Q: What does r2SCAN+SOC give for the Ba-Au-Sn compound BaAuSn [Imm2] (remark: doubtful: it includes the strain energy of another functional's geometry)?
A: The ΔEf is -0.81 eV atom⁻¹.

Q: What does r2SCAN+SOC give for the Zr-Pd-In compound ZrPdIn₅ [P4/mmm]?
A: The electronic density of states near the Fermi level (within about 0.2 eV) is 0.403 states/eV per atom.

Task: estimate the BEEF-vdW result for HfPt₄Se₉Te [P3m1].
Answer: electronic density of states near the Fermi level (within about 0.4 eV) 0.221 states/eV per atom

Q: What does DFT-r2SCAN give for the Mg-Zr-Rh-Cu compound MgZrRhCu [F-43m]?
A: The density ρ is 7.198 g cm⁻³, the average nearest-neighbor distance is 2.764 Å, the cell length a is 6.384 Å and the ⟨d⟩ from the Cu site to its 8 NNs is 2.764 Å.

Q: What does rSCAN give for TaVC₂ (tantalum vanadium carbide) [Pmmn] (remark: doubtful: it includes the strain energy of another functional's geometry)?
A: The ΔEf is -0.64 eV atom⁻¹.

Task: estimate the DFT-r2SCAN result for Ga₅As₄Sb [R3m].
Answer: ΔEf -0.39 eV atom⁻¹

Task: estimate the DFT-r2SCAN result for Al₃As₂Sb [P3m1] (external pressure of 1 GPa).
Answer: ΔV/V0 -1.430 %

Task: estimate the DFT-PBEsol result for the Cu-Ga compound Cu₃Ga [Pm-3m].
Answer: electronic density of states near the Fermi level (within about 0.2 eV) 0.289 states/eV per atom and mean carrier speed at the Fermi energy 10.78 10⁵ m/s

Task: estimate the DFT-r2SCAN result for the Ru-Al compound Ru₂Al₃ [I4/mmm] (uniaxially strained by -2% along [100]) (remark: without LO-TO splitting).
Answer: highest Γ-point phonon frequency 413 cm⁻¹

Task: estimate the PBEsol+DMFT result for the Ta-Cr-Co-Pt compound TaCrCoPt [P2/m].
Answer: largest long-lived d-shell local moment in the paramagnetic state 1.163 μ_B, largest instantaneous d-shell moment m_inst 2.291 μ_B and quasiparticle mass enhancement 1.993

Q: What does DFT-HSE06 give for scheelite zirconium germanate (ε_biax = +4.5% in the (001) plane)?
A: The calculated band gap is 5.06 eV.

Task: estimate the r2SCAN+rVV10 result for MoZr₂Se₃Te₃ [Cm] (remark: not the ground state; without LO-TO splitting).
Answer: highest Γ-point phonon frequency 241 cm⁻¹

Q: What does mTASK give for Hg₂CdSTe₂ [Cm]?
A: The calculated smallest direct gap is 0.412 eV.

Q: What does SevenNet-l3i5+D3(BJ) (machine-learned potential) give for Na₃LiO₂ (sodium lithium oxide) [P-4m2]?
A: The softest optical mode frequency at q = 0 (negative if unstable) is 59.29 cm⁻¹.

Q: What does DFT-PBEsol give for In₆P₃As₂Sb [Pmm2]?
A: The cell volume per atom is 27.7 Å^3/atom.

Task: estimate the PET-OMAD-S (machine-learned potential) result for Cs₂SiH₆ [Fm-3m].
Answer: cell volume per atom 16.3 Å^3/atom

Q: What does DFT-PBEsol give for LaAg4Zn [Cmmm]?
A: The electronic density of states near the Fermi level (within about 0.2 eV) is 0.619 states/eV per atom, the Hill shear modulus is 31.33 GPa, the aggregate Young's modulus Y (VRH) is 84.36 GPa, the Hill-averaged Poisson ratio is 0.346, the longitudinal wave speed cL in a polycrystal is 3.877 km/s and the transverse sound velocity vt of the polycrystalline aggregate is 1.880 km/s.

Q: What does SevenNet-l3i5 (machine-learned potential) give for Li₂SnGeSeS₃ [Cm]?
A: The compression modulus is 24 GPa.

Q: What does DFT-PBEsol give for the Ba-Sn compound BaSn₂ [Fd-3m]?
A: The cell volume per atom is 30.7 Å^3/atom.
As measured, BaSn2 (P-3m1) has a volume of 34.65 Å³/atom (293 K, diffraction).

Q: What does DFT-r2SCAN give for CsTlCu₂Br₃Cl [P1] (ε_biax = -2.4% in the (001) plane) (remark: without LO-TO splitting)?
A: The highest Γ-point phonon frequency is 353 cm⁻¹.

Task: estimate the DFT-PBEsol result for orthorhombic perovskite lanthanum gallate (sheared by +3% between the [001] and [010] axes) (remark: without LO-TO splitting).
Answer: highest Γ-point phonon frequency 682 cm⁻¹

Q: What does DFT-PBEsol give for Pb₃MgS₄ (lead magnesium sulfide) [Amm2]?
A: The electron band mass is 0.17 m_0.

Task: estimate the r2SCAN+rVV10 result for Bi₂Sc₂STe₅ [R3m].
Answer: electron band mass 0.59 m_0

Q: What does LDA+SOC give for the Rh-Cu-Ga compound Rh₂CuGa [Fm-3m]?
A: The cell volume per atom is 12.6 Å^3/atom.

Q: What does DFT-PBEsol give for Li₂BeSnS₄ (lithium beryllium tin sulfide) [I-4] (keeping the Li₂BeSnSe₄ lattice)?
A: The static k value is 9.2.

Q: What does SCAN give for the Nb-Co-Cu compound NbCo₂Cu [Fm-3m] (ε_biax = +1.5% in the (001) plane, all other strains zero)?
A: The electronic density of states near the Fermi level (within about 0.2 eV) is 0.342 states/eV per atom, the mean carrier speed at the Fermi energy is 3.164 10⁵ m/s, the ΔE vs. the undeformed cell is 7.829 meV/atom and the mean in-plane stress (negative in compression) is 7.139 GPa.

Task: estimate the DFT (LDA) result for TlInCl₃ (thallium indium chloride) [R3].
Answer: electron band mass 0.47 m_0

Q: What does PET-MAD-S 1.6 (machine-learned potential) give for the Cu-In-Sn compound CuInSn [R-3m]?
A: The compression modulus is 63 GPa.

Q: What does optB88-vdW give for T2-MgAl₂C₂?
A: The calculated smallest direct gap is 3.100 eV.

Q: What does TASK give for BaCu₂SiSe₂Te₂ [C2]?
A: The electron band mass is 0.50 m_0.

Task: estimate the r2SCAN+rVV10 result for CoNiGe₂Si₂ [R-3m].
Answer: cell volume per atom 13.7 Å^3/atom

Task: estimate the DFT-PBEsol result for the Ba-Sr-Ga compound BaSr₂Ga [P4mm].
Answer: electronic density of states near the Fermi level (within about 0.2 eV) 0.848 states/eV per atom, mean carrier speed at the Fermi energy 2.955 10⁵ m/s, Hill shear modulus 11.55 GPa, aggregate Young's modulus Y (VRH) 28.29 GPa, c11 36.09 GPa and c12 8.27 GPa